Computed values

When Br<sub>3</sub>Cl<sub>3</sub>Cs<sub>2</sub>Te (Cm, #8) is calculated with r2SCAN+rVV10, the formation energy is -1.53 eV/atom. We ran HSE06 on C<sub>3</sub>GeSi<sub>3</sub>Sn<sub>5</sub> (P31m, #157) and found that its density of states within about 0.4 eV of the Fermi level is 0.142 states/eV per atom and its energy of mixing from Ge2SiC and Sn2SiC in the P3m1 structure is 67.58 meV/atom. We ran BEEF-vdW on InSbSe<sub>2</sub> (Cm, #8) and found that its formation energy is -0.31 eV/atom. Experimentally, Hg0.8Cd0.2Te (alloy, F-43m) has a highest zone-centre phonon of 153.7 cm⁻¹ (film, 30 K, far-infrared reflectivity). When CdHg4Te5 (Imm2) is calculated with PET-OMat-S (machine-learned potential) (remark: without LO-TO splitting), the highest zone-center phonon is 134 cm-1.